{"formula": "ZrO2(100)", "sg": "P42/nmc", "case": "9.0 Å thick", "xc": "HSE06@PBE", "computed smallest direct gap [eV]": 4.931, "measured": "ZrO2 (tetragonal, P42/nmc): smallest direct gap 5.87 eV (film, nanostructure, 5 nm layers in Al2O3 nanolaminate, Al2O3 absorption subtracted, optical transmission and reflection)"}
{"formula": "FeB-type TiSi", "case": "V_Ti^0 center, 32 atoms/cell", "xc": "DFT-PBEsol", "density of states N(E) averaged over approximately E_F ± 0.4 eV [states/eV per atom]": 0.491}
{"formula": "tetragonal SiS2(110)", "sg": "I-42d", "case": "10.0 Å thick", "xc": "DFT-PBE", "average nearest-neighbour interatomic distance [Å]": 2.095, "film thickness measured between the outermost atomic centers [Å]": 9.806, "shortest interatomic distance [Å]": 1.951}
{"formula": "Mo2WS3Se3", "sg": "Cm", "xc": "PBE+D3(BJ)", "cell volume per atom [Å3/atom]": 18.4}
{"formula": "SnSiGe2", "sg": "P1", "case": "V_Si^0 center (site 2 of 3), 24-atom cell, chemical potentials of the pure elements", "xc": "PET-OMat-S (machine-learned potential)", "ΔE_f [eV]": 1.58}
{"formula": "BiRbO2", "sg": "C2/c", "xc": "DFT-PBE", "shortest interatomic distance [Å]": 2.106}
{"formula": "AgHF2(11-20)", "sg": "R-3m", "case": "3.7 Å thick", "xc": "DFT (LDA)", "electron affinity [eV]": 4.48}
{"formula": "Os4Al13", "sg": "P-1", "xc": "r2SCAN+rVV10", "density of states N(E) averaged over approximately E_F ± 0.4 eV [states/eV per atom]": 0.233}
{"formula": "CaMnZn2", "sg": "P4/nmm", "case": "(100) surface, 8.1 Å film", "xc": "DFT (LDA)", "density of states N(E) averaged over approximately E_F ± 0.2 eV [states/eV per atom]": 0.836, "maximum local spin moment [μB]": 0.001}
{"formula": "WMoIr2O10", "sg": "Cm", "xc": "DFT-r2SCAN", "remark": "doubtful: it includes the strain energy of another functional's geometry", "E_form [eV/atom]": -1.45}
{"formula": "CsI3", "sg": "Pnma", "xc": "PET-OMAD-S+D3(BJ) (machine-learned potential)", "E_form [eV/atom]": -1.25, "measured": "formation enthalpy -361.9 kJ/mol (298.15 K, National Bureau of Standards evaluation of measurements)"}
{"formula": "In3AgAu7Ni5", "sg": "Amm2", "case": "As_In center (next to 10 Au and 2 Ni), sublattice concentration 1/6", "xc": "DFT-r2SCAN", "density of states N(E) averaged over approximately E_F ± 0.4 eV [states/eV per atom]": 0.595}